Simulation summary

1. GeSi4C5 (space group R3m, rhombohedral), under 1.5 GPa pressure: rev-vdW-DF2 unit cell dimension a 2.706 Å, c-axis lattice parameter 50.72 Å, ρ_calc 3.796 g cm⁻³, average nearest-neighbour interatomic distance 1.887 Å, minimum first-shell distance around Ge 2.590 Å, largest Ge–ligand distance in the first coordination shell 2.706 Å
2. TiTaRuAl (space group Pmmm, orthorhombic): PBEsol unit cell dimension a 3.243 Å, b lattice parameter 4.266 Å, c-axis lattice parameter 4.377 Å, ρ_calc 9.784 g cm⁻³, average nearest-neighbour interatomic distance 2.680 Å
3. HfZr2TiN4 (space group Pmm2, orthorhombic), (001)-plane biaxial strain: -1%: PET-MAD-S 1.6 (machine-learned potential) E(ε) − E(0) 4.088 meV/atom, average in-plane stress (σxx + σyy)/2 (tensile > 0) -5.871 GPa
4. B1 hafnium(III) nitride, +1.5% biaxial strain in (001), no Poisson relaxation: SevenNet-l3i5 (machine-learned potential) E(ε) − E(0) 10.04 meV/atom, average in-plane stress (σxx + σyy)/2 (tensile > 0) 8.889 GPa
5. hafnium zirconate (space group Pmmn, orthorhombic), (001)-plane biaxial strain: +0.8%: PBE unit cell dimension a 3.634 Å, b lattice parameter 3.634 Å, c-axis lattice parameter 10.48 Å, ρ_calc 8.010 g cm⁻³, average nearest-neighbour interatomic distance 2.079 Å, minimum first-shell distance around Hf 2.074 Å
6. SbNbC2, two-dimensional (2D) nanosheet, uniaxially strained in-plane by -2.4%, normal to a shortest lattice vector: PBE+SOC electron effective mass 0.24 m_e
7. BaTe3 (space group P-421m), +1.2% uniaxial strain along [100]: PET-OMat-S (machine-learned potential) E(ε) − E(0) 0.293 meV/atom, uniaxial stress (tension positive) 0.245 GPa
8. YHf2Zr (space group Pmm2, orthorhombic), +3.6% uniaxial deformation along [001]: PET-MAD-S 1.6 (machine-learned potential) mean atomic volume 25.1 Å³ per atom
9. A15 Nb3Pb (space group Pm-3n, cubic): PBE DOS near EF (about ±0.2 eV) 1.367 states/eV per atom
10. Ni3CuAl4 (space group P4/mmm), +3% uniaxial strain along [001]: PBEsol unit cell dimension a 4.018 Å, c-axis lattice parameter 5.987 Å, ρ_calc 5.970 g cm⁻³, average nearest-neighbour interatomic distance 2.495 Å, minimum first-shell distance around Cu 2.527 Å, largest Cu–ligand distance in the first coordination shell 2.527 Å
11. MgCdS2 (space group I-42d, tetragonal): LDA mean atomic volume 23.2 Å³ per atom
12. cubic perovskite PbMoO3 (space group Pm-3m, cubic): PW91 DOS near EF (about ±0.2 eV) 0.427 states/eV per atom
13. LaMn2Ge2 (space group I4/mmm, tetragonal), +1.12% shear deformation between [001] and [100]: PBE net magnetization 0.81 μB/atom; vs experimental value: LaMn2Ge2 (I4/mmm): net moment 0.624 μB/atom (roughly, the net moment of a noncollinear order, at 10 K, by SQUID magnetometry, on a single crystal)
14. Sb2Te3 (space group R-3m), -2% biaxial strain in the (0001) plane: PBE+D3(BJ) E(ε) − E(0) 5.834 meV/atom, average in-plane stress (σxx + σyy)/2 (tensile > 0) -1.452 GPa
15. YSc2N3 (space group P-3m1), +1.6% uniaxial strain along [1-100]: PBEsol mean atomic volume 12.3 Å³ per atom
16. Mo2S2SeTe (space group P3m1, trigonal), (0001)-plane biaxial strain: +2.4%: PET-OMat-S+D3(BJ) (machine-learned potential) E(ε) − E(0) 14.71 meV/atom, average in-plane stress (σxx + σyy)/2 (tensile > 0) 4.934 GPa
17. NbNiSi (space group F-43m, cubic), (111)-plane biaxial strain: -0.75%: PBEsol mean atomic volume 14.7 Å³ per atom
18. LiInBr2I2 (space group P2/m, monoclinic): MACE-MPA-0+D3(BJ) (machine-learned potential) lowest optical phonon frequency at Γ (imaginary shown as negative) 57.36 cm⁻¹
19. Pb2TiSnO6 (space group P4/mmm, tetragonal): r²SCAN+rVV10 (remark: doubtful) electron effective mass 0.76 m_e
20. RhCo3Si4 (space group R3, rhombohedral): PBE mean atomic volume 11.5 Å³ per atom
21. YAl3 (space group Fm-3m): PW91 lowest optical phonon frequency at Γ (imaginary shown as negative) 140.7 cm⁻¹
22. PtCu2Al3 (space group Fmm2, orthorhombic): r2SCAN mean atomic volume 14.0 Å³ per atom
23. In2BAlN4 (space group Pm, monoclinic): PBE hole eff. mass (directional harmonic avg.) 0.397 m_e
24. LiAl3 (space group P63/mmc, hexagonal): optB86b-vdW theoretical band gap 0.00 eV